- ZrS2 (P-3m1), sheet, 5 layers: PBE+D3(BJ) cleaving energy 0.43 J m⁻²
- TiSiO4 (Cmmm, No. 65), Ta at the Ti position, 1 out of 4: GGA-PBE cell parameter a 6.358 Å, cell parameter along the b axis 6.387 Å, lattice parameter c 2.815 Å, ⟨dNN⟩ (dopant site, 6-fold coordination) 1.988 Å, relative variation of the volume per atom 1.756 %
- PtNiAl3 (11-20) (P3m1, No. 156), 4.1 Å thick film: DFT-LDA E_vac − EF 4.91 eV
- YScNb2O8 (P2, No. 3): r²SCAN+D3(BJ)-ATM formation enthalpy -3.41 eV/atom
- Cd3S2Se (11-20) (P3m1, No. 156), 6.4 Å thick film: HSE06@PBE ionization potential 6.45 eV
- tetragonal PbTiO3, Ga at the Pb position, 1 out of 6: GGA-PBEsol cell parameter a 3.836 Å, lattice parameter c 4.350 Å, ⟨dNN⟩ (dopant site, 8-fold coordination) 2.551 Å, relative variation of the volume per atom 1.654 %
- Pb2SnSe3 (P-3m1), (11-20) surface, 4.3 Å film: revTPSS theoretical Eg 1.39 eV; vs experiment: Pb2SnSe3 (alloy, Fm-3m): band gap 0.1 eV (film, doped, 2 K, infrared Landau-level magneto-spectroscopy)
- Ge3Si5 (R3m), Sb substituting for Si (site 2 of 5), 1 in 20: GGA-PBEsol cell parameter a 3.929 Å, lattice parameter c 38.24 Å, ⟨dNN⟩ (dopant site, 4-fold coordination) 2.591 Å, relative variation of the volume per atom 1.579 %
- As4S2Se2BrCl3 (Pm, No. 6): HSE06@PBE theoretical Eg 1.91 eV
- NiAl3 (C2/m), (010) surface, 8.3 Å film: DFT-LDA DOS within ~0.2 eV of EF 0.373 states/eV per atom
- NbWMoS6 (Cm, No. 8), sheet, number of layers: 2: GGA-PBEsol DOS within ~0.2 eV of EF 0.378 states/eV per atom
- RuRh (001) (C2/m, No. 12), 13.8 Å thick film: GGA-PBE mean distance to the closest neighbouring atom 2.637 Å, film thickness t from the outermost nuclear positions 12.50 Å, shortest interatomic distance d_min 2.589 Å
- Bi2Se3 (Pnma, No. 62), Cr at the Bi position (site 1 of 2), x_Cr = 6.25%: PBE+D3(BJ) cell parameter a 11.62 Å, cell parameter along the b axis 4.084 Å, lattice parameter c 11.43 Å, ⟨dNN⟩ (dopant site, 7-fold coordination) 2.863 Å, relative variation of the volume per atom -1.215 %
- Co5Pt (P2/m, No. 10): PET-OMat-S (machine-learned potential) modulus of rigidity (Hill average) 94.78 GPa, Hill-averaged Young's modulus 239.6 GPa, Poisson's ratio (Voigt–Reuss–Hill average) 0.264, polycrystalline longitudinal elastic wave velocity vl 5.080 km s⁻¹, transverse sound velocity vt of the polycrystalline aggregate 2.876 km s⁻¹, elastic Debye temperature θD 417.9 K
- LiI, (001) film, thickness ≈ 15 Å, Na substituted for the outermost Li: GGA-PBEsol conduction band minimum below the vacuum level 1.54 eV
- ThTiB4 (Cmmm, No. 65), Lu at the Th position, 1 out of 4: r²SCAN substitution energy 0.12 eV
- D023 HfAl3 (I4/mmm), (100) surface, 9.8 Å film: GGA-PBE E_vac − EF 4.33 eV
- MgZn4S4Se (Cm, No. 8), neutral Zn vacancy defect (site 4 of 4), 30-atom supercell: GGA-PBEsol (remark: doubtful: the moment doesn't fit the electron count, so bands are partly filled on this k-mesh) net spin magnetisation per cell 0.853 μ_B, largest local spin magnetic moment μ_spin 0.113 μ_B
- 2H-SiC (10-10), d_slab = 21.4 Å, hydrogen termination: HSE06@PBE ionization potential 5.50 eV
- hexagonal ReB2, P at the B position, 1 out of 16: GGA-PBEsol (remark: doubtful: it includes the strain energy of another functional's geometry) substitution energy 1.34 eV
- In4AlAs2Sb3 (010) (Cm, No. 8), 4.5 Å thick film: PBE+D3(BJ) ionization potential 4.82 eV
- In3GaTe2Se2 (Cm, No. 8), sheet, number of layers: 2: DFT-LDA (remark: doubtful) ionization potential 5.29 eV
- bromellite (BeO), (10-10) surface, 4.7 Å thick film: SevenNet-0 (machine-learned potential) surface energy 0.74 J m⁻²
- TiIrO4 (Cmmm, No. 65), neutral Ir vacancy defect, 24-atom supercell: GGA-PBE DOS within ~0.4 eV of EF 0.526 states/eV per atom